Simulation summary

At the r2SCAN level, Sc4Hf2Tc3Al3 (space group P4/mmm, tetragonal) shows a volume of 18 Å³ per atom.

At the r²SCANh, of the electrons alone, at long wavelengths level, ScNb3O6 (space group P6322, hexagonal) shows a birefringence of 1.150 and a refractive index of 2.977.

At the r²SCAN, an upper bound level, LiScTi2O6 (space group R3, rhombohedral) shows a depth of the polar well of 16.6 meV per atom and a barrier to reversing the polarisation of 73.2 meV per atom.

According to r²SCAN+rVV10, the (102) surface of Ag2MgSiTe4 (space group I-4) has a surface energy of 0.5 J/m².

According to r2SCAN, La3ThSi8 (space group P6/mmm, hexagonal) has a density of 5.66 g/cm³, a cohesive energy of 5.24 eV/atom and a states at Fermi level of 0.646 per eV per atom.

At the r2SCAN level, the (21-30) surface of Sn6SiO8 (space group P63mc, hexagonal) shows a surface energy of 0.3 J/m².

According to r²SCAN+rVV10, Ag2Nb3S5F (space group P63cm) has a magnetic moment of 0.0 μB per atom.

At the r²SCAN, of the electrons alone, at long wavelengths level, HfOBr2 (space group Immm, orthorhombic) shows a birefringence of 0.249 and a refractive index of 1.975.

At the HSEsol level, wurtzite boron arsenide (space group P63mc, hexagonal) shows a formation energy of -0.1 eV per atom.

At the AMSET without the carriers' screening of phonons (r²SCAN's bands fitted to HSE06's, with spin-orbit coupling) level, Zr2Ni2InBi (space group I-42d, tetragonal) (temperature: 900, bands: hse06, carriers: electrons, doping: 19) shows a Seebeck coefficient with 10¹⁹ electrons per cm³ at 900 K by AMSET of -259 μV/K, a peak power factor with electrons at 900 K by AMSET of 105.3 μW/(cm K²), a peak power factor with electrons at 900 K by AMSET along the best axis of 113.4 μW/(cm K²), a ratio of the best axis's peak power factor with electrons at 900 K by AMSET to the worst axis's at that doping of 1.3 and a peak figure of merit with electrons at 900 K for an assumed lattice of 2.25.

According to r2SCAN, the (102) surface of Ag2GaBTe4 (space group I-4) has a surface energy of 0.3 J/m².

At the r2SCAN level, Tl2Zn3Te4 (space group P-3m1, trigonal) shows a formation energy of -0.4 eV per atom.

According to r²SCAN+rVV10, SbNOF6 (space group P21, monoclinic) has a volume of 13 Å³ per atom.

According to DD-r²SCANH with spin-orbit coupling, ZnAlAsSe (space group P3m1, trigonal) has an excess of the least direct gap over the band gap by DD-r2SCANH of 0.00 eV.

At the r²SCAN+rVV10, from the optical spectrum level, In4Se (space group I4/m, tetragonal) shows a plasma energy of the free electrons of 6.30 eV.

According to HSE06, beta-lead(II) oxide has a calculated least direct gap of 3.44 eV and a calculated band gap with spin-orbit coupling of 2.94 eV. When it is measured, the band gap is 2.8 eV (massicot (β), approximate value). When PbO (P4/nmm) is measured, the smallest direct gap is 2.84 eV (300 K, optical absorption).